Calculations on AlB2N2P (Cm, no. 8) (-0.5% uniaxial strain along [001]) with PBE+D3(BJ) yield a strain energy per atom of 0.060 meV atom⁻¹ and a σ (uniaxial, tension positive) of -0.147 GPa.

With GGA-PBEsol, we obtain for LuPt2Si2 (I4/mmm, no. 139) a unit-cell parameter a of 4.102 Å, a c lattice constant of 9.788 Å, a ρ of 12.53 g/cm3 and a mean NN distance of 2.507 Å. As measured, it has a = 4.095, c = 9.939 Å (diffraction).

Calculations on ordered Ge0.5Si0.5O2 (P2/c, no. 13) (+2% biaxial strain in the (001) plane) with GGA-PBE yield a strain energy per atom of 9.331 meV atom⁻¹ and an average of the two in-plane principal stresses (tension taken as positive) of 8.670 GPa.

With GGA-PBE, we obtain for ordered PbZr0.5Hf0.5O3 (P4mm, no. 99) (remark: doubtful: it includes the strain energy of another functional's geometry) an energy relative to the Pmm2 phase of 0.32 meV atom⁻¹.

Calculations on Cr6Co16Ge7 (Fm-3m, no. 225) with GGA-PBE yield a cell volume per atom of 12.4 Å^3/atom.

Calculations on W3MoSi8 (Cmmm) (+1% biaxial strain in the (100) plane) with r²SCAN (remark: doubtful: the average over energy may be far from the value at the Fermi level itself, and can even change the other way) yield a density of states N(E) averaged over approximately EF ± 0.4 eV of 0.098 states/eV per atom.

With GGA-PBE, we obtain for monoclinic AlNbO4 (C2/m) (-3% biaxial strain in the (001) plane) a lowest ω_opt(Γ) (< 0 if imaginary) of 130.4 cm^-1.

Calculations on Rb2SrPbBr6 (P21/c) with GGA-PBE yield a shortest bond length from Rb to its first coordination sphere of 3.481 Å and a longest Rb bond length in the first coordination shell of 4.201 Å.

Calculations on PtCu6 (R-3m) with r²SCAN yield a density of states N(E) averaged over approximately EF ± 0.2 eV of 0.314 states/eV per atom.

Calculations on ScAlO3 (scandium aluminate) (R3c, no. 161) (+3% biaxial strain in the (0001) plane) with rigid-ion Morse (force field) yield a cell volume per atom of 10.4 Å^3/atom. Measurements on unstrained ScAlO3 (Pnma) find a volume of 9.30 Å³/atom (diffraction).

With PET-OMat-S (machine-learned potential), we obtain for ordered In0.5Ga0.5P (P3m1, no. 156) an E_form of -0.29 eV atom⁻¹.

With rSCAN, we obtain for Ba2ZrPbO6 (P4/mmm, no. 123) (+2.4% biaxial strain in the (001) plane, other dimensions held) (remark: doubtful) a hole effective mass (harmonic mean over directions) of 1.574 m_0.

With GGA-PBE, we obtain for α-tin a bulk modulus B0 of 36 GPa. In experiments on it, the bulk modulus is 43 GPa (diamond cubic (alpha)).

With rev-vdW-DF2, we obtain for ordered HfS0.5Se1.5 (P3m1, no. 156) a cell volume per atom of 24.0 Å^3/atom.

With GGA-PBE, we obtain for AgCuAl2 (P-6m2, no. 187) a unit-cell parameter a of 2.889 Å, a c lattice constant of 8.509 Å, a ρ of 6.087 g/cm3 and a mean NN distance of 2.646 Å.

Calculations on MgSiO3 (magnesium metasilicate) (C2/m, no. 12) with GGA-PBEsol yield an E_form of -2.73 eV atom⁻¹. In the lab, MgSiO3 (enstatite (α1), Pbca) shows a formation enthalpy of -1550 kJ/mol (298 K).

With r²SCAN, we obtain for an ultrathin sheet of WSSe (+1.5% uniaxial strain along a shortest lattice vector, other dimensions held) (remark: doubtful) an EA of 3.43 eV.

Calculations on an ultrathin sheet of ordered BiInSe0.5Te2.5 with GGA-PBE yield a calculated direct gap Eg,dir of 0.632 eV.

With GGA-PBE, we obtain for ordered TlGaSe0.5Te1.5 (Fmm2, no. 42) a ρ of 6.695 g/cm3, a mean NN distance of 2.787 Å, a unit-cell parameter a of 6.824 Å, a lattice constant b of 12.06 Å, a c lattice constant of 12.17 Å and a mean distance between the thallium site and the 10 closest atoms of 3.584 Å.

Calculations on MoPt (P4/mmm) with MACE-MPA-0 (machine-learned potential) yield a lowest ω_opt(Γ) (< 0 if imaginary) of 117.2 cm^-1.

Calculations on ordered Na0.5Li0.5VO2 (P-3m1, no. 164) with GGA-PBE yield a hole effective mass (harmonic mean over directions) of 0.944 m_0, a shear modulus (VRH average) of 113.0 GPa, a Young's modulus (Voigt–Reuss–Hill average) of 274.8 GPa, an elastic tensor component C11 of 382.7 GPa and an elastic tensor component C12 of 107.6 GPa.

With GGA-PBEsol, we obtain for NaSbF6 (sodium hexafluoroantimonate) (Fm-3m, no. 225) (-0.8% uniaxial strain along [110]) a cell volume per atom of 18.7 Å^3/atom. Experiment gives unstrained NaSbF6 (Fm-3m) a volume of 17.13 Å³/atom (diffraction).

With LDA+SOC, we obtain for Cr2VWMn4 (R-3m) (+2.25% biaxial strain in the (0001) plane, other dimensions held) a calculated energy band gap of 0.00 eV.

Calculations on MnGaSe2I (P2/m, no. 10) with GGA-PBEsol yield a net spin moment of 0.00 μB per atom.

Calculations on ordered In0.5Ga0.5As0.5Sb0.5 (Pmm2, no. 25) (+1.5% biaxial strain in the (001) plane) with GGA-PBEsol yield a longest As bond length in the first coordination shell of 2.652 Å and a strain component in the direction normal to (001) of -1.629 %.

Calculations on LiO (lithium peroxide) (P42/mmc, no. 131) with GGA-PBEsol (remark: doubtful) yield an average band velocity magnitude at EF of 2.895 10⁵ m/s.

Calculations on ordered Hf0.5Zr0.5N (C2/m, no. 12) (-3% uniaxial strain along [001]) with PET-MAD-S 1.6 (machine-learned potential) yield a cell volume per atom of 11.5 Å^3/atom.

With GGA-PBE, we obtain for LiBaGaF6 (P-31c, no. 163) (-0.5% uniaxial strain along [0001]) a cell volume per atom of 15.2 Å^3/atom.

With r²SCAN, we obtain for Ti2Mo2CN (I-4m2, no. 119) (-1.2% biaxial strain in the (100) plane) a density of states N(E) averaged over approximately EF ± 0.2 eV of 0.775 states/eV per atom, a strain energy per atom of 3.621 meV atom⁻¹ and an average of the two in-plane principal stresses (tension taken as positive) of -3.933 GPa.

Calculations on SnZnO2 (Pm, no. 6) with PBE+D3(BJ) yield a shortest bond length from Zn to its first coordination sphere of 2.006 Å and a longest Zn bond length in the first coordination shell of 2.129 Å.

With GGA-PBEsol, we obtain for PtCd2 (Fm-3m, no. 225) (remark: doubtful) a ρ of 11.08 g/cm3.

Calculations on cubic barium stannate (+0.5% uniaxial strain along [111]) with CHGNet 0.3.0 (machine-learned potential) yield a lowest ω_opt(Γ) (< 0 if imaginary) of 68.67 cm^-1.